* Cd₂MnTe₃ (I4̄m2): HSE06 hybrid DFT calculated E_g (direct) 2.15 eV, calculated E_g (with SOC) 1.95 eV
* BaSn₃O₄ (P6̄2c): HSE06 hybrid DFT calculated E_g (direct) 2.58 eV, crystallographic density D_x 5.92 g/cc, formation energy ΔE_cp relative to the most competing phases 34 meV/atom
* SnO2 (I-42d): HSE06 hybrid DFT calculated E_g (direct) 4.01 eV; vs expt.: SnO2 (P42/mnm): band gap 3.6 eV (n-type)
* BaZnF₄ (Cmc2₁): HSE06 hybrid DFT calculated E_g (direct) 7.14 eV, calculated E_g (with SOC) 7.14 eV
* rock-salt SrTe (Fm-3m): HSE06 hybrid DFT calculated E_g (direct) 3.29 eV, calculated E_g (with SOC) 2.19 eV; vs expt.: smallest direct gap 3.6 eV (optical spectroscopy)
* AgNbF₆ (R3̄): HSE06 hybrid DFT calculated E_g (direct) 4.43 eV
* BaPb₂Cl₆ (P3̄1m): HSE06 hybrid DFT calculated E_g (direct) 4.58 eV, calculated E_g (with SOC) 3.95 eV
* LaSb₅O₉ (Cm): HSE06 hybrid DFT calculated E_g (direct) 3.53 eV
* CuMg₂GaS₄ (I4̄2m): HSE06 hybrid DFT calculated E_g (direct) 3.00 eV, calculated E_g (with SOC) 2.99 eV
* ScAsO₃ (Pnma): HSE06 hybrid DFT calculated E_g (direct) 3.71 eV, crystallographic density D_x 4.70 g/cc, formation energy ΔE_cp relative to the most competing phases 105 meV/atom
* ordered CdSn₀.₅Ge₀.₅P₂ (I4̄): r2SCAN+rVV10 calculated E_g (direct) 1.06 eV
* MgTeO4 (P2/c): HSE06 hybrid DFT calculated E_g (direct) 3.73 eV, calculated E_g (with SOC) 3.62 eV
* HgAs₂O₆ (P3̄1m): HSE06 hybrid DFT calculated E_g (direct) 3.44 eV
* RhAsSe (Pbca): r2SCAN meta-GGA calculated E_g (direct) 1.16 eV
* Na₅ReO₆ (C2/m): HSE06 hybrid DFT calculated E_g (direct) 3.74 eV
* Li₈Mn₅O₁₀ (P1): r2SCAN+U calculated E_g (direct) 1.15 eV